Calculated properties

Ba₂CoO₃ in P4/nmm
functional: r²SCAN+U
calculated bandgap energy: 1.6 eV

orthorhombic perovskite strontium stannate in Pnma
functional: an optimally tuned hybrid with spin-orbit coupling
calculated bandgap energy: 4.4 eV
expt.: band gap 3.9 eV (powder, 295 K, UV-Vis-NIR reflectance)

CsZn₂InF₆ in Fm-3m
functional: hybrid DFT (HSE06)
calculated bandgap energy: 4.5 eV

TmTaIr₆ in P4/mmm
functional: DFT (r2SCAN)
remark: 4f levels left out
calculated bandgap energy: 0.0 eV

full-Heusler Co₂MnSb
functional: DFT (PBE)
calculated bandgap energy: 0.0 eV

Ag₂BaSiS₄ in I-42m
functional: hybrid DFT (HSE06)
calculated bandgap energy: 2.0 eV
expt.: band gap 2.2 eV (tetragonal)

β-NiB₄O₇
functional: DFT (r2SCAN)
calculated bandgap energy: 2.4 eV

Cu₆W₄S₁₁ in P3m1
functional: HSEsol
calculated bandgap energy: 2.5 eV